According to optB88-vdW, δ-molybdenum mononitride (space group P63mc) has a volume of 10.2 Å³/atom. As measured, it has a volume of 10.01 Å³/atom (diffraction).
At the PET-OMAD-S (machine-learned potential) level, Al3AsSb2 (space group P3m1) shows a modulus of rigidity (Hill average) of 29.40 GPa, a Hill-averaged Young's modulus of 74.88 GPa, a C11 of 96.04 GPa, a C12 of 38.57 GPa, a C13 of 27.99 GPa and a C33 of 115.0 GPa.